Calculated properties

crystal  symmetry  case  experiment  method  remark  result
Ba2LaNbO6  C2/m, no. 12  +1.5% axial strain in the [001] direction  -  HSE06@PBE  -  calculated smallest direct gap 5.039 eV
ZnTeCl  P21/m, no. 11  -  -  DFT (LDA)  without LO-TO splitting  highest zone-center phonon frequency 320 cm⁻¹
LaFeO3  Pm-3m  -  LaFeO3 (orthorhombic perovskite, Pbnm, Pnma): density = 6.705 g/cm³ (powder, XRD Rietveld refinement)  DFT-PBEsol  -  density 7.303 g/cm³; mean distance to the nearest neighbour 2.061 Å; lattice constant a 3.808 Å; mean distance from the La site to its 3 nearest neighbours 2.692 Å
HfZrSn2Te8  -  2D sheet  -  WC  -  work function 5.10 eV
ScTaO4  P-4m2  -  -  GW (G0W0@PBE)  -  calculated smallest direct gap 4.218 eV
marcasite-type RuSb2  -  biaxial ε_∥ = +2.4%, (001) plane  -  DFT-PBE  without LO-TO splitting  highest zone-center phonon frequency 211 cm⁻¹
InGaSb2  F-43m, no. 216  -  -  DFT-PBEsol  -  volume 31.6 Å³ per atom
Ge2SSe  -  2D sheet  -  HSE06@PBE  -  ionization potential 4.87 eV
LiInSeTe  I212121, no. 24  biaxial ε_∥ = +0.75%, (001) plane  -  AM05  -  volume 30.1 Å³ per atom
Mg5Sn2O7  C2/m, no. 12  cell parameters taken from Mg5Zn2O7  -  PBE+D3(BJ)  -  hole mass (harmonic mean over directions) 0.533 m_e
AlBN2  P-4m2, no. 115  biaxial ε_∥ = -1%, (110) plane  -  RPBE+D3  -  hole mass (harmonic mean over directions) 0.723 m_e
AgAu2  Cmcm  -  -  EAM (force field)  -  volume 16.8 Å³ per atom
Al2B3N5  Cm  -3% biaxial strain in the (001) plane  -  DFT-HSE06  -  calculated smallest direct gap 4.391 eV
B1 SrO  -  -  smallest direct gap = 5.79 eV (at X, at an unstated temperature, by optical measurements, on a single crystal)  PBE0@PBE  -  calculated smallest direct gap 5.838 eV
SrMgF4  R-3m, no. 166  -  -  GLLB-SC  -  calculated band gap 11.42 eV
Sc4Co7Ge6  Im-3m  +0.8% uniaxial strain along [111]  -  DFT (LDA)  -  density of states within about 0.4 eV of the Fermi level 0.593 states/eV per atom; energy relative to the unstrained cell 0.742 meV/atom; uniaxial stress, positive in tension 2.205 GPa